First-principles data

Al1 In3 Sb4 (space group Cm) was studied in r²SCAN, where its atomic volume equals 34 Å³/atom.
Within PET-OMat-S (machine-learned potential), In3Ga2N5 (space group Cm) (+0.75% uniaxial strain along [010]) is found to have an atomic volume of 14 Å³/atom.
Within r²SCAN, rock-salt TaC (space group Fm-3m) is found to have an atomic volume of 11 Å³/atom. Experimentally, TaC (Fm-3m) has a volume of 11.04 Å³/atom (diffraction).
Within GGA-PBEsol, θ-aluminium oxide (space group C2/m) (+0.5% strain applied along the [010] axis) is found to have an atomic volume of 9 Å³/atom. Experimentally, unstrained Al2O3 (C2/m) has a volume of 9.37 Å³/atom (diffraction).
Mo2 N4 W1 Zr1 (space group P2/m) (3 GPa) was studied in GGA-PBEsol, where its atomic volume equals 10 Å³/atom.
CsPbSnI5 (space group Fmmm) (-0.5% uniaxial strain along [010]) was studied in GGA-PBE, where its atomic volume equals 44 Å³/atom.
C1 Ge8 Si1 (space group Imm2) was studied in PET-OMAD-S (machine-learned potential), where its atomic volume equals 20 Å³/atom.
strontium hafnate (SrHfO3) (space group Imma) (-1% strain applied along the [100] axis) was studied in GGA-PBEsol, where its atomic volume equals 13 Å³/atom.